Si by r2SCAN -> average volume per atom 20 A^3/atom [observed: volume 20.02 Å³/atom (diffraction)]
InPt2Ti2(100) surface in P4/mbm, 7.4-Å-thick slab by HSEsol -> theoretical E_g 0.0 eV
CuPd6Zn2 in Fmmm, neutral Cu on the Pd site (CuPd) (next to 2 Cu, 8 Pd and 2 Zn), 27-site supercell, all Δμ = 0 relative to the elemental phases by HSE06 (remark: doubtful: it includes the strain energy of another functional's geometry) -> E_f 0.1 eV
N10Ta5V in Amm2 by r2SCAN -> average distance d_avg from V to the 6 nearest atoms 2.003 Å
NbSe2 in P6_3/mmc by PBEsol+DMFT -> maximum dynamically screened moment of a d shell in the paramagnetic state 0.290 Bohr magnetons, largest instantaneous d-shell moment m_inst 1.716 Bohr magnetons
AlGaMo4W2 in Pmmm by PBEsol -> formation energy -0.2 eV atom⁻¹
D019 Fe3Ge, Mn incorporated on the Ge sublattice (MnGe), 1 out of 6 by r2SCAN -> electronic DOS in a window of about ±0.4 eV centered on the Fermi energy 0.602 states/eV per atom, spin polarisation in the vicinity of the Fermi level -34.17 %, net magnetic moment of the simulation cell (spin only) 46.99 Bohr magnetons, maximum atom-resolved spin moment 3.486 Bohr magnetons
CaPt2ScTi(100) surface in I-4m2, 6.6-Å-thick slab by LDA -> electronic DOS in a window of about ±0.2 eV centered on the Fermi energy 1.152 states/eV per atom
Al3Cu4 in R-3, neutral Cu on the Al site (CuAl), Al-rich limit, 28-atom supercell by r2SCAN+D3(BJ)-ATM -> E_f 0.3 eV
HfNTi4 in P-1 by HSE06 -> electronic DOS in a window of about ±0.4 eV centered on the Fermi energy 0.491 states/eV per atom
In4PdY5 in P4/mmm by optB88-vdW -> theoretical E_g 0.0 eV
Ca3PdAl3Ge2 in P-62m by PBEsol -> elastic stiffness coefficient c33 130.9 GPa, elastic stiffness coefficient c44 67.64 GPa, polycrystalline Poisson's ratio ν (Hill average) 0.217, longitudinal sound speed in the polycrystalline material 5.736 km/s, speed of sound (shear waves, polycrystal) 3.448 km/s, elastic Debye temperature θ_D 418.6 K
SrMgPd2 in R-3m by BEEF-vdW -> electronic DOS in a window of about ±0.2 eV centered on the Fermi energy 0.407 states/eV per atom, avg. Fermi velocity v_F 6.127 10⁵ m/s
MoTa2W4 in Cm by HSE06 -> theoretical E_g 0.0 eV
CuNb2O6(100) surface in P-1, 7.3-Å-thick slab by MACE-MPA-0 (machine-learned potential) (remark: not the ground state) -> surface energy γ 0.6 J/m^2
double perovskite Ca2NiO6W(010) surface, 11.0-Å-thick slab by HSEsol -> ionization energy 6.4 eV
PdPt3W2 in Pmm2, neutral W vacancy (VW) (next to 4 Pd, 6 Pt and 2 W), 36-site supercell by r2SCAN+D3(BJ) -> electronic DOS in a window of about ±0.4 eV centered on the Fermi energy 0.543 states/eV per atom
CoIr2Sc3(10-10) surface in P-3m1, 7.7-Å-thick slab by HISS (remark: doubtful: it includes the strain energy of another functional's geometry) -> surface energy γ 2.3 J/m^2
CrTa7 in R-3m, neutral B interstitial (B_i), Cr-rich limit, 32-atom supercell by r2SCAN+rVV10 -> E_f -0.6 eV
AuMn2Zr3(110) surface in P4/mmm, 8.9-Å-thick slab by PBEsol -> mean NN distance 2.667 Å, slab thickness d between the centres of the outermost atoms 6.822 Å, closest atom–atom distance 2.565 Å
Pd3Se4Tl2(001) surface in Fmmm, 12.0-Å-thick slab by HSE06 -> theoretical E_g 1.2 eV
Zn5SeTe4 in I-4m2 by vdW-DF2 -> electron effective mass m* 0.07 m_e
B2PbSe4(100) surface in I422, 14.8-Å-thick slab by HSE06 -> mean NN distance 2.204 Å, slab thickness d between the centres of the outermost atoms 13.52 Å, closest atom–atom distance 2.047 Å
AgCsF6Pb in P312 by LDA (remark: doubtful: it includes the strain energy of another functional's geometry) -> formation energy -2.1 eV atom⁻¹
Fe2Si in P-3m1 by r2SCAN (remark: doubtful) -> a-axis lattice constant 3.904 Å, c 4.821 Å [observed: a = 3.978, c = 5.069 Å (single crystal, single-crystal X-ray diffraction)]
YNi2Ge in P63/mmc, (10-10) surface, 10.5 Å film by LDA -> electronic DOS in a window of about ±0.2 eV centered on the Fermi energy 0.711 states/eV per atom
Ru2Co3, (001) film, about 13 Å thick ({110} on the underlying cubic axes), with Ir for the outermost Ru by HSE06 -> electronic DOS in a window of about ±0.2 eV centered on the Fermi energy 0.484 states/eV per atom, spin polarisation in the vicinity of the Fermi level -27.64 %, maximum atom-resolved spin moment 2.290 Bohr magnetons
Au2Sn in I4/mmm, (101) surface, 17.0 Å film by PBEsol -> surface energy γ 0.8 J/m^2
WSTe, neutral S-on-W antisite (6-fold site) in a sheet, 36-atom cell, from the pure elements by r2SCAN -> E_f 4.7 eV
CSi3Sn in Imm2, Ge incorporated on the C sublattice (GeC) (next to 4 Sn), 1 out of 10 by PBEsol -> electronic DOS in a window of about ±0.4 eV centered on the Fermi energy 0.138 states/eV per atom
PtAgCu5Al in R3m, Li substituting for Ag, 1 in 4 by PBEsol -> ΔE_sub -0.8 eV
CoMgO3(0001) surface in R-3, 9.0-Å-thick slab by PBEsol -> ionization energy 6.8 eV